How well do first-principles methods describe C14 HfCr2?

Lattice constant c. Calculations give 8.057 Å with DFT-r2SCAN. In the lab it is 8.226 Å (MgZn2 type (C14)), 8.237 Å (C14) and 8.21 Å (polycrystal, powder X-ray diffraction).

Density. Calculations give 10.44 g/cm³ with DFT-r2SCAN. Experiment gives 10.2 g/cm³ (C14).

Lattice constant a. Calculations give 5.019 Å with DFT-r2SCAN. Experiment gives 5.067 Å (C14).